formula; symmetry; system; theory; volume [Å³/atom]; expt.
Cu2GeSe3; P31m, No. 157; -; LDA; 21.0; Cu2GeSe3 (Cc): volume 21.48 Å³/atom (293 K, diffraction)
CaAl2P2; R-3m, No. 166; -; HSE06; 21.3; -
BaAu2Sb2; P21/m; -; r2SCAN; 26.7; -
Ge2STe3; Cm; -; HSE06+D3(BJ); 30.6; -
Li7Sb; P-6m2, No. 187; -; OFR2; 18.4; -
NiAu2CuSn2; Immm, No. 71; at 16 GPa; r2SCAN; 15.9; -
SrCuZn2Ga; Imm2, No. 44; -; OFR2; 18.9; -
Li2BaSbP; I4mm, No. 107; -; PET-OMat-S (machine-learned potential); 23.9; -
LaGaSe2; Pmn21, No. 31; -; LDA; 23.6; -
Hf4AlP; I422; -; r2SCAN+D3(BJ); 18.5; -
Mg2PbGeP2As2; C2; -; r2SCAN; 25.5; -
Ag3AuS2; R32, No. 155; -; PBEsol; 22.7; Ag3AuS2 (P4132): volume 19.13 Å³/atom (diffraction)
WTi5; C2/m; -; HSE12s; 16.9; -
Sr2MgSb2; Cmc21, No. 36; -0.8% uniaxial strain along [001]; AM05; 33.4; -
Y2ZnIn; Fm-3m, No. 225; +0.5% biaxial strain in the (110) plane; PBEsol; 24.0; -
BaIr2Cu; R3m, No. 160; -; r2SCAN+rVV10; 22.4; -
MgZrO3; Imma; -; r2SCAN+rVV10; 11.8; -
YHf2Rh3; P4/mmm, No. 123; -; PBEsol; 17.8; -
La3Pt6CuAu2; C2/m, No. 12; -; PBEsol; 18.5; -
LaPt5Al2; I4/mmm, No. 139; -; SG4; 16.2; -
NiPt2Au9; C2/m, No. 12; +3% biaxial strain in the (001) plane; PBEsol; 16.5; -
Hf3VO8; Immm, No. 71; -; HSE06; 11.9; -
Mg2Cd2Se2TeS; P1, No. 1; -; r2SCAN; 28.2; -
Zr4CN; Cmmm; +1% biaxial strain in the (010) plane; r2SCAN; 16.9; -
Sn2Ge5Si; P3m1; +1.5% uniaxial strain along [0001]; PET-OMat-S (machine-learned potential); 26.8; -
LiSO3F; C2/m; +1.5% biaxial strain in the (001) plane; rVV10; 12.9; unstrained LiSO3F (C2/m): volume 13.50 Å³/atom (diffraction)
Au2Al3; P-3m1, No. 164; -; r2SCAN; 17.7; -
KAg2BiCl6; R-3; -; PBEsol; 30.1; -
GaAl5P5As; Cm, No. 8; -2% biaxial strain in the (001) plane; r2SCAN; 20.3; -
CuGe2As3; Cm, No. 8; -; PBEsol; 21.9; -
Ag8CuNi; Cmmm, No. 65; -; HSE06; 16.4; -
CdZn3STe3; R3m, No. 160; -; PBEsol; 27.0; -